| Compound | Symmetry | Functional | Volume per atom [Å³/atom] | experiment |
|---|---|---|---|---|
| tetragonal SnMgAcH | P4/nmm | r²SCAN | 23.0 | - |
| tetragonal AlCrFe2 | P4mm | r²SCAN | 12.4 | - |
| monoclinic In2AgY2 | C2/m | r²SCAN | 25.6 | - |
| orthorhombic CsTiO5As | Pna21 | r²SCAN | 15.5 | volume 15.42 Å³/atom (183 K, diffraction) |
| tetragonal Au4CuPd4 | I4/mmm | r²SCAN | 15.7 | - |
| Hf3Fe2Ga6 | Pmmn | r²SCAN | 16.0 | - |
| orthorhombic RaSi6N8 | Imm2 | r²SCAN | 12.1 | - |
| hexagonal VPdS2 | P-6m2 | r²SCAN | 15.9 | - |
| Zr4C2S | R-3m | r²SCAN | 16.4 | - |
| tetragonal ordered BaI0.5Cl1.5 | P-4m2 | r2SCAN+rVV10 | 36.1 | - |
| trigonal IrCrCaO6 | P-31c | r²SCAN | 12.3 | - |
| K6InO4 | P63mc | r²SCAN | 21.3 | - |